Simulation summary

Compound, Symmetry, System, Functional, Remark, Result, experiment
γ-TaNO, -, under biaxial strain of -2.4% in the (100) plane, r2SCAN+SOC, -, "energy relative to the unstrained cell 17.89 meV/atom; mean in-plane stress, positive in tension -8.833 GPa", -
IrRuMoO₆, "P3m1, trigonal", -, GGA-PBEsol, -, net moment 0.21 μB per atom, -
YCuOS, P4/nmm, -, LDA, -, volume 14.1 Å³ per atom, -
LaSc5O9, Cm, -, r2SCAN+SOC, -, calculated band gap 3.57 eV, -
Hg₂Cd₂STe₃, "R3m, rhombohedral", -, MACE-MPA-0 (machine-learned potential), -, elastic constant C44 10.84 GPa; Poisson's ratio (Hill average) 0.340; longitudinal speed of sound in a polycrystal 2.890 km/s; transverse speed of sound in a polycrystal 1.423 km/s; elastic Debye temperature 146.2 K, -
Au2InZn3, P-4m2, on the lattice of Au2InAl3, GGA-PBEsol, -, "density of states within about 0.2 eV of the Fermi level 0.340 states/eV per atom; Drude plasma energy (mean over directions) 8.028 eV; Drude plasma energy (in the basal plane) 8.069 eV; Drude plasma energy (along c) 7.946 eV; resistivity times mean free path, ρλ (mean over directions) 9.106 10⁻¹⁶ Ω m²; resistivity times mean free path, ρλ (in the basal plane) 8.993 10⁻¹⁶ Ω m²", -
InGa3As4, Pm, -, HSE06, -, energy of formation -0.41 eV per atom, -
P₂Se, "P2₁/m, monoclinic", under biaxial strain of +1.5% in the (001) plane, LDA, doubtful: the gap is so narrow that the bands may be crossed or inverted, calculated smallest direct gap 0.193 eV, -
Zn₂Pd₄TiTa, "Cmmm, orthorhombic", -, HSE06, -, energy of mixing from TiPd2Zn and TaPd2Zn in the I4/mmm structure -27.29 meV/atom; Poisson's ratio (Hill average) 0.329; longitudinal speed of sound in a polycrystal 4.908 km/s; transverse speed of sound in a polycrystal 2.475 km/s; elastic Debye temperature 335.4 K, -
Mo₄WTa, "Cmmm, orthorhombic", -, PET-OMat-S (machine-learned potential), -, volume 16.2 Å³ per atom, -
NbLaBa₂O₆, "C2/m, monoclinic", under uniaxial strain of +1% in the [010] direction, r²SCAN, -, static permittivity 51.6, unstrained NbLaBa2O6 (C2/m): static permittivity 45 (Hakki-Coleman resonator)
Bi₃Al₃Cd₂ZnS₃, "Cm, monoclinic", -, r²SCAN, -, volume 27.7 Å³ per atom, -
In4GeBi2S, I-42m, -, r²SCAN, -, volume 33.0 Å³ per atom, -
ZrBaSi₂O₇, "C2, monoclinic", -, r2SCAN+D3(BJ), -, static permittivity 13.6, -
A-type Y₂O₃, "P-3m1, trigonal", -, r²SCAN, -, static permittivity 18.8, Y2O3 (Ia-3): static permittivity 15 (gate dielectric)
KSrRhF6, P312, +0.5% biaxial strain in the (11-20) plane, HSE06, -, calculated band gap 4.51 eV, -
MnAuO₂, "C2/m, monoclinic", keeping the AgMnO₂ lattice, r²SCAN, -, largest spin moment on one atom 3.496 μB, -
Zr4Al3, P6/mmm, -, r²SCAN, -, energy of formation -0.52 eV per atom, -
PbH₂CdO₂Cl₂, "P3m1, trigonal", -, evGW0@r2SCAN, -, calculated smallest direct gap 4.955 eV, -
AgPdTi₂, "Fm-3m, cubic", keeping the Sc₂PdAg lattice, GGA-PBEsol, -, density of states within about 0.2 eV of the Fermi level 1.559 states/eV per atom; mean Fermi velocity 2.097 10⁵ m/s; spin polarisation near the Fermi level 31.63 %; largest spin moment on one atom 0.623 μB, -
RhIr, "Pmmn, orthorhombic", -, r2SCAN+rVV10, -, volume 13.8 Å³ per atom, -
Nb₂CP₂, "C2/m, monoclinic", -, r2SCAN+D3(BJ), -, volume 13.8 Å³ per atom, -
AgPtCaGe₂, "I-4m2, tetragonal", -, PBEsol+U, -, density of states within about 0.2 eV of the Fermi level 0.464 states/eV per atom, -
LuCaNaH₆, "P-6, hexagonal", under an applied pressure of 2.5 GPa, GGA-PBEsol, -, volume 10.1 Å³ per atom, -